{"formula": "NbIr3", "sg": "Pm-3m, no. 221", "case": "Na atom occupying an Ir lattice site (NaIr), 1 in 24", "xc": "hybrid DFT (HSE06)", "substitution energy [eV]": 4.2}
{"formula": "ScIrCoSn", "sg": "F-43m", "case": "(110) surface, 4.4 Å film", "xc": "SevenNet-l3i5 (machine-learned potential)", "surface energy [J/m2]": 1.1}
{"formula": "Ga-III", "sg": "I4/mmm", "case": "(110) surface, 10.0 Å film", "xc": "DFT (r2SCAN)", "work function [eV]": 4.4, "measured": "Ga (Cmce): work function = 4.2 eV"}
{"formula": "Mn3Fe", "case": "(0001) film, about 12 Å thick ({0001} on the underlying hexagonal axes)", "xc": "DFT (r2SCAN)", "density of states within about 0.2 eV of the Fermi level [states/eV per atom]": 0.948}
{"formula": "WPt6Ni", "sg": "P4/mmm, no. 123", "xc": "HISS", "density of states within about 0.4 eV of the Fermi level [states/eV per atom]": 0.400, "spin polarisation near the Fermi level [%]": -11.78, "largest spin moment on one atom [μB]": 0.993}
{"formula": "Ti2VTa3Ge3", "sg": "Amm2, no. 38", "xc": "optPBE-vdW", "density of states within about 0.4 eV of the Fermi level [states/eV per atom]": 0.842, "energy of mixing from TiTaGe and VTaGe in the P-62m structure [meV/atom]": 15.54}
{"formula": "SnPt2O6", "case": "neutral O vacancy (next to 3 Pt) in a sheet, 27-atom cell", "xc": "GAM", "remark": "doubtful", "ionization energy [eV]": 7.0}
{"formula": "TiAuIn2", "sg": "P4/mmm, no. 123", "case": "Zn atom occupying an In lattice site (ZnIn), 1 in 16", "xc": "hybrid DFT (HSE06)", "density of states within about 0.4 eV of the Fermi level [states/eV per atom]": 0.461}
{"formula": "K5HBr4", "sg": "I4/mmm", "case": "(110) surface, 13.0 Å film", "xc": "DFT (r2SCAN)", "surface energy [J/m2]": 0.1}
{"formula": "Pd4P", "sg": "I4_1/a, no. 88", "case": "(110)-oriented surface, 7.2 Å film", "xc": "DFT (r2SCAN)", "work function [eV]": 4.7}
{"formula": "Bi2Sb4SeTe8", "sg": "C2/m, no. 12", "case": "2D sheet, 1 layer", "xc": "r2SCAN+D4", "ionization energy [eV]": 5.1}
{"formula": "Ti4Cu5Ag", "sg": "Cmmm, no. 65", "xc": "DFT (r2SCAN)", "formation energy [eV/atom]": 0.0}